Calculated properties

* Ca2MnBiO6 [C2/m], uniaxial strain ε = -2.4% along [010]: DFT-PBEsol average volume per atom 12.2 A^3/atom
* PtAg3 [Pm-3m]: SOGGA average volume per atom 15.9 A^3/atom
* C8H6N2O2Te4 [P-1], +1% equibiaxial strain in (010): DFT-r2SCAN theoretical electronic band gap 0.00 eV
* VTi2SiC4 [P3m1]: RPA@r²SCAN formation energy from the elements -0.04 eV atom⁻¹
* manganese aluminum (MnAl) [Pm-3m]: PBEsol+DMFT largest local d moment surviving at long times in the paramagnet 2.459 μ_B, largest instantaneous d-shell moment m_inst 2.895 μ_B
* CH6BF4N3 [R3m], at p = 2 GPa: HISS theoretical minimum direct band gap 8.279 eV, directional harmonic mean hole mass ⟨1/m_h*⟩⁻¹ 3.151 mₑ [lab value: CH6BF4N3 (R3m) at ambient pressure: optical gap 6.42 eV (UV transmission cut-off edge)]
* Al8Ge [I4/mmm]: DFT-PBEsol formation energy from the elements 0.02 eV atom⁻¹
* UPt2Al3 [P6/mmm]: DFT-HSE06 (remark: not the ground state; doubtful; without LO-TO splitting) highest phonon wavenumber at q = 0 (without LO–TO splitting) 449 cm-1